We ran SevenNet-0 (machine-learned potential) on CNTi2 (space group P4/mmm) and found that its average volume per atom is 10 Å³/atom. We ran GGA-PBE on Al2LaO6Y (space group R32) and found that its average volume per atom is 11 Å³/atom. When SrZnNF (space group P4/nmm) is calculated with GGA-PBE (remark: doubtful), the directionally averaged hole effective mass (harmonic mean) is 0.764 m0. We ran PW91 on O2SZn3 (space group Imm2) (remark: doubtful: it includes the strain energy of another functional's geometry) and found that its formation energy is -1.2 eV/atom. We ran PET-OMat-S (machine-learned potential) on CoNiSi4 (space group C2/m) (under uniaxial strain of -2.4% in the [100] direction) and found that its average volume per atom is 13 Å³/atom. When Ag2Bi (space group P6/mmm) is calculated with GGA-PBE, the average electron speed at the Fermi level is 8.493 10⁵ m/s. When CuIn (space group R-3m) (at a pressure of 20 GPa) is calculated with LDA, the average volume per atom is 14 Å³/atom. We ran SevenNet-0 (machine-learned potential) on AlGaP2 (space group R3m) (-3% equibiaxial strain in (0001)) and found that its average volume per atom is 20 Å³/atom. When C5Hf2Ti2W (space group R3m) (under uniaxial strain of +0.75% in the [1-100] direction) is calculated with GGA-PBE, the average DOS within approximately ±0.2 eV of the Fermi level is 0.231 states/eV per atom, the elastic strain energy is 0.895 meV/atom and the uniaxial stress (+ tensile, − compressive) is 3.469 GPa. When MgO3Ti (R-3) is measured, the band gap is 3.7 eV (298 K). When MgO3Ti (space group P4mm) is calculated with LDA, the calculated energy gap is 2.8 eV. In the lab, CaCl2 (Pnnm) shows a band gap of 10.5 eV (single crystal, XPS and quantum yield). When CaCl2 (space group P4_2/mnm) is calculated with HSE06@PBE, the calculated lowest direct bandgap is 6.995 eV. We ran TPSS on Al2CrFeGe2 (space group P-4m2) (+3% (100) biaxial strain, out-of-plane dimension fixed) and found that its calculated energy gap is 0.0 eV. We ran GGA-PBEsol on Cd2SSe (space group P3m1) (+0.5% equibiaxial strain in (0001)) and found that its a-axis lattice constant is 4.236 Å, its length of lattice vector c is 20.57 Å, its mass density is 5.235 g cm⁻³, its avg. NN distance rNN is 2.570 Å, its shortest Cd–neighbor distance in the first coordination shell is 2.528 Å and its maximum distance from Cd to its first-shell neighbors is 2.642 Å. We ran PET-OMat-S (machine-learned potential) on CrCuKN2 (space group P-4m2) and found that its stiffness matrix element C11 is 124.5 GPa, its stiffness matrix element C12 is 47.48 GPa, its stiffness matrix element C13 is 24.51 GPa, its stiffness matrix element C33 is 112.7 GPa and its stiffness matrix element C44 is -7.08 GPa. We ran GGA-PBE on Ge2Sb2Te5 (space group Cm) and found that its average volume per atom is 33 Å³/atom. When CdCl2-type Cl2Co (-0.75% equibiaxial strain in (0001)) is calculated with LDA, the magnetic moment is 1.0 μB/atom. When Cu2CrO4 (space group C2/c) is calculated with vdW-DF-cx (remark: doubtful), the formation energy is -1.2 eV/atom. We ran r²SCAN on GeO4Si (space group P2_1) (+1.5% strain along [100], no Poisson relaxation) and found that its elastic strain energy is 0.105 meV/atom and its uniaxial stress (+ tensile, − compressive) is 0.761 GPa. When PbS2Zn (space group Cm) (-0.75% equibiaxial strain in (010)) is calculated with PBE0@PBE, the calculated lowest direct bandgap is 2.973 eV. We ran MACE-MPA-0+D3(BJ) (machine-learned potential) on Y2TaNbO8 (space group P2) and found that its formation energy is -3.4 eV/atom. When zinc-blende NNb (space group F-43m) is calculated with GGA-PBEsol, the average DOS within approximately ±0.2 eV of the Fermi level is 0.672 states/eV per atom, the average electron speed at the Fermi level is 3.819 10⁵ m/s and the ΔE relative to the B1 phase is 337.2 meV/atom. We ran PBE+D3(BJ) on AlB7N8 (space group P-6m2) and found that its a-axis lattice constant is 2.610 Å, its length of lattice vector c is 26.87 Å, its mass density is 2.248 g cm⁻³, its avg. NN distance rNN is 1.507 Å, its shortest N–neighbor distance in the first coordination shell is 1.507 Å and its maximum distance from N to its first-shell neighbors is 1.507 Å. We ran WC on ReO3-type F3Ti and found that its average DOS within approximately ±0.4 eV of the Fermi level is 0.523 states/eV per atom, its spin polarisation in the vicinity of the Fermi level is 96.74 % and its largest atomic spin magnetic moment is 0.915 μB. When Ag2PdSn (space group P3m1) is calculated with PBE+rVV10L (remark: doubtful: it includes the strain energy of another functional's geometry), the formation energy is 0.0 eV/atom. We ran LDA (VWN) on Al2CuNi (space group P4mm) and found that its average DOS within approximately ±0.2 eV of the Fermi level is 0.311 states/eV per atom and its average electron speed at the Fermi level is 6.653 10⁵ m/s. We ran GGA-PBEsol on HfO6Zr2 (space group C2) (under uniaxial strain of +2.4% in the [100] direction) (remark: doubtful) and found that its directionally averaged hole effective mass (harmonic mean) is 2.109 m0. Experiment gives N4Sn3 (Fd-3m) a bulk modulus of 158 GPa (powder, high-pressure X-ray diffraction in argon). When beta-N4Sn3 (space group P6_3/m) is calculated with GGA-PBE, the B0 is 108 GPa. When a nanosheet of OPb (+1.5% in-plane uniaxial strain perpendicular to the shortest lattice vector) is calculated with GGA-PBEsol, the E_vac − E_VBM is 4.7 eV. We ran LDA on half-Heusler FeSbTa (space group F-43m) and found that its CBM effective mass is 0.33 m0. When TiIn3O6 (space group R3) is calculated with PET-OMat-S (machine-learned potential), the B0 is 134 GPa. We ran GGA-PBEsol on Al2WMo (space group C2/m) (-1% biaxial strain in the (001) plane) and found that its average volume per atom is 15 Å³/atom. Experimentally, PTa (I41md) has a = 3.317, c = 11.33 Å and a density of 11.1 g/cm³ (given as specific gravity). We ran GGA-PBEsol on PTa (space group I4_1md) and found that its a-axis lattice constant is 3.308 Å, its length of lattice vector c is 11.29 Å, its mass density is 11.40 g cm⁻³, its avg. NN distance rNN is 2.510 Å, its shortest P–neighbor distance in the first coordination shell is 2.510 Å and its maximum distance from P to its first-shell neighbors is 2.518 Å.